Simulation summary

Calculations on PtNiGeSi (Pm) (-1% biaxial strain in the (010) plane) with DFT (PBE) yield a density of electronic states g(E) within roughly 0.2 eV on either side of the Fermi level of 0.355 states/eV per atom, a strain energy per atom of 1.691 meV per atom and an avg. in-plane stress (+ = tension) of -1.922 GPa.
With DFT (PBE), we obtain for body-centered cubic lithium a density of electronic states g(E) within roughly 0.2 eV on either side of the Fermi level of 0.481 states/eV per atom, a mean Fermi speed of 8.380 10⁵ m/s, a GH of 4.34 GPa, a VRH-averaged elastic modulus E of 11.80 GPa, an elastic modulus C11 of 15.04 GPa and an elastic modulus C12 of 13.51 GPa. Experiment gives Li (Im-3m) a shear modulus of 4.3 GPa (bcc), a Young's modulus of 11.5 GPa (bcc), a C11 of 13.42 GPa (bcc, single crystal, 298 K, adiabatic) and a C12 of 11.2 GPa (298 K, EBSD-coupled nanoindentation).
With DFT (PBEsol), we obtain for Ti5Zr (P-6m2) (+2% [11-20] uniaxial strain) a density of electronic states g(E) within roughly 0.2 eV on either side of the Fermi level of 1.056 states/eV per atom, a strain energy per atom of 2.557 meV per atom and a σ (uniaxial, tension positive) of 2.006 GPa.
Calculations on AuCs2O4 (I4/mmm) with DFT (PBE) yield a density of electronic states g(E) within roughly 0.2 eV on either side of the Fermi level of 1.741 states/eV per atom.